## C₃Fe₆N₂ (#166), under 2 GPa pressure
HSE results
electronic density of states near the Fermi level (within about 0.4 eV): 0.256 states/eV per atom

## NpNi2 (R-3m)
r²SCAN results
electronic density of states near the Fermi level (within about 0.4 eV): 1.147 states/eV per atom
largest single-site spin moment (m_max): 3.313 μB

## HfS₈Ta₂V (#10)
DFT-LDA results
electronic density of states near the Fermi level (within about 0.4 eV): 0.487 states/eV per atom
spin polarisation near the Fermi level: 24.12 %
largest single-site spin moment (m_max): 1.209 μB

## W2Ru4IrPt (P1)
GGA-PBEsol results
electronic density of states near the Fermi level (within about 0.4 eV): 0.552 states/eV per atom
energy relative to the ordered Amm2 structure: -2.251 meV atom⁻¹

## ordered Ta₁.₅Nb₀.₅Ru (#1)
r²SCAN results
remark: doubtful: the cells may differ in a second way, such as a distortion that only some of them made, so their differences needn't come from the stated change
electronic density of states near the Fermi level (within about 0.4 eV): 0.697 states/eV per atom
energy relative to the ordered Amm2 structure: -1.801 meV atom⁻¹

## Ba₃HfO₉Sc₂ (#164), +1% (0001) biaxial strain
rSCAN results
electronic density of states near the Fermi level (within about 0.4 eV): 0.806 states/eV per atom

## B2 CoSi, magnetic moments reversed on every other (110) plane
rVV10 results
electronic density of states near the Fermi level (within about 0.4 eV): 0.848 states/eV per atom
largest single-site spin moment (m_max): 0.000 μB
energy difference ΔE relative to the calculation started from ferromagnetic (FM) order: 20.27 meV per Co atom

## HfMn₂Ni₉ (#123), uniaxial [100] strain of +1.5%
HSE results
electronic density of states near the Fermi level (within about 0.4 eV): 0.239 states/eV per atom
spin polarisation near the Fermi level: -21.58 %
largest single-site spin moment (m_max): 3.977 μB

## CaMn2P2 (I4/mmm), spins alternating (001) planes
r²SCAN results
electronic density of states near the Fermi level (within about 0.4 eV): 0.605 states/eV per atom
largest single-site spin moment (m_max): 2.608 μB
expt.: CaMn2P2 (P-3m1): ordered moment 4.2 μB (single crystal, for Mn, 6 K, single-crystal neutron diffraction)

## ordered Hg₂Se₀.₅S₀.₅ (#166), fixed In₄SeS cell
GGA-PBEsol results
electronic density of states near the Fermi level (within about 0.4 eV): 0.428 states/eV per atom

## Cu₂NbSn₄Zr (#8)
r²SCAN results
electronic density of states near the Fermi level (within about 0.4 eV): 0.309 states/eV per atom

## Al₄CoU (#189), uniaxial [0001] strain of +3%
PBEsol+SOC results
remark: doubtful
electronic density of states near the Fermi level (within about 0.4 eV): 1.152 states/eV per atom
largest single-site spin moment (m_max): 1.084 μB
maximum on-site orbital magnetic moment (absolute value): 1.158 μB

## ordered AgSnSi₀.₅Ge₀.₅Se₄ (#5), -3% biaxial strain parallel to (010), zero out-of-plane strain
GGA-PBEsol results
electronic density of states near the Fermi level (within about 0.4 eV): 0.358 states/eV per atom
strain-induced change in total energy: 7.536 meV atom⁻¹
average in-plane stress (tensile positive): -1.547 GPa

## Co₃Ni₆PdPt₂ (#25)
GGA-PBEsol results
electronic density of states near the Fermi level (within about 0.4 eV): 1.353 states/eV per atom
spin polarisation near the Fermi level: -65.78 %
largest single-site spin moment (m_max): 1.831 μB

## Ag₄F₂Se (#11)
MS-B86bl results
electronic density of states near the Fermi level (within about 0.4 eV): 0.199 states/eV per atom

## Si5S6 (C2/m), +1.6% uniaxial strain along [100]
r²SCAN results
electronic density of states near the Fermi level (within about 0.4 eV): 0.280 states/eV per atom
strain-induced change in total energy: 0.347 meV atom⁻¹

## O₈TiV₃ (#6)
GGA-PBEsol results
electronic density of states near the Fermi level (within about 0.4 eV): 0.360 states/eV per atom
spin polarisation near the Fermi level: 73.34 %
largest single-site spin moment (m_max): 1.066 μB

## C₆Ti₂V₃W (#164)
WC results
electronic density of states near the Fermi level (within about 0.4 eV): 0.449 states/eV per atom

## TiRu4Al3 (Cmmm)
r²SCAN results
remark: doubtful: the average over energy may be far from the value at the Fermi level itself, and can even change the other way
electronic density of states near the Fermi level (within about 0.4 eV): 0.708 states/eV per atom

## LTO CuLa₂O₄
GGA-PBEsol results
electronic density of states near the Fermi level (within about 0.4 eV): 0.157 states/eV per atom

## Al₂CNTa₄ (#162)
r²SCAN results
electronic density of states near the Fermi level (within about 0.4 eV): 0.334 states/eV per atom

## C₂Mn₂Y (#139), magnetic moments reversed on every other (100) plane
DFT-LDA results
electronic density of states near the Fermi level (within about 0.4 eV): 0.859 states/eV per atom
largest single-site spin moment (m_max): 0.000 μB

## Ag₃Fe₃Mn₂Pt₄ (#10)
HSE results
electronic density of states near the Fermi level (within about 0.4 eV): 0.261 states/eV per atom
spin polarisation near the Fermi level: -22.75 %
largest single-site spin moment (m_max): 4.308 μB

## Pd₃Se₇TeTi (#8)
rev-vdW-DF2 results
electronic density of states near the Fermi level (within about 0.4 eV): 0.411 states/eV per atom